Computed values

WC predicts that AuCaF5 (P-1) has a theoretical minimum direct band gap of 2.566 eV.
HISS predicts that wurtzite-derived ZnSiN2 (biaxially strained by -1% in the (001) plane) has a theoretical minimum direct band gap of 6.156 eV.
B3LYP predicts that ordered Si0.5Ge0.5 (P3m1) (P = 1.5 GPa) has a theoretical minimum direct band gap of 1.797 eV.
WC gives HgF2 (Fm-3m) a theoretical minimum direct band gap of 0.797 eV.
HSE06 gives Bi2CdSrCs2 (P-4m2) (keeping the Cs2SrMgBi2 lattice) a theoretical minimum direct band gap of 0.726 eV.
HSE06 predicts that Al4InSb3As2 (R3m) (keeping the GaAl4Sb3As2 lattice) has a theoretical minimum direct band gap of 1.250 eV.
revM11 predicts that ZnCu2GeTe4 (I-4) (remark: doubtful) has a theoretical minimum direct band gap of 4.742 eV.
r2SCANh predicts that CaWO4 (I41/a) (at 6 GPa) has a theoretical minimum direct band gap of 5.377 eV.
HISS predicts that LaIBr2 (Cmc2_1) (under uniaxial strain of +2% in the [100] direction, other dimensions fixed) has a theoretical minimum direct band gap of 4.154 eV.
HSE06 predicts that LaCaNaF6 (P3) (biaxially strained by -3% in the (0001) plane, cell otherwise fixed) has a theoretical minimum direct band gap of 10.03 eV.
HSE06 gives YAP (AlYO3) (P = 6 GPa) a theoretical minimum direct band gap of 7.417 eV.
mBEEF gives NaScSSe (P3m1) a theoretical minimum direct band gap of 2.752 eV.
r2SCAN predicts that In3Ga5P2As6 (R3m) (at 2 GPa) has a theoretical minimum direct band gap of 0.440 eV.
N12-SX gives AlBN2 (R3m) (+1.5% uniaxial strain parallel to [0001]) a theoretical minimum direct band gap of 5.094 eV.
r2SCAN0+SOC gives Al2Ga2B3P7 (I-4m2) (keeping the Ga2Al2B3As7 lattice) a theoretical minimum direct band gap of 2.511 eV.
DD-r2SCANH predicts that NaLiSnF6 (P312) (on the lattice of NaLiTiF6) has a theoretical minimum direct band gap of 11.87 eV.
M06-SX gives low quartz (SiO2) a theoretical minimum direct band gap of 8.576 eV. Measurements on SiO2 (P42/mnm) find an optical gap of 8.75 eV (single crystal, 290 K, optical absorption threshold).
HSE06 gives zinc-blende ZnS a theoretical minimum direct band gap of 3.386 eV. In the lab, it shows a band gap of 3.54 eV (zincblende, 300 K, direct).
HSE06 gives β-SrCN2 (R-3m) a theoretical minimum direct band gap of 5.389 eV.
HSE12+SOC predicts that CuKCl2 (I-42d) has a theoretical minimum direct band gap of 3.515 eV and a directional harmonic mean hole mass ⟨1/mh*⟩⁻¹ of 2.016 m_e.
HSE06 gives 2H-CuScO2 (under uniaxial strain of +2% in the [0001] direction, other dimensions fixed) a theoretical minimum direct band gap of 3.743 eV. In the lab, unstrained CuScO2 (3-layer polytype, R-3m) shows an optical gap of 3.88 eV (powder, UV-vis absorption spectra).
r2SCAN gives HfCuAgSe3 (Cmcm) (keeping the InCuHfSe3 lattice) a theoretical minimum direct band gap of 0.435 eV.
PBE0 predicts that Cs2ZnCl4 (I4/mmm) has a theoretical minimum direct band gap of 5.742 eV.
HSE06 gives AlGa2In2P5 (Imm2) a theoretical minimum direct band gap of 2.030 eV.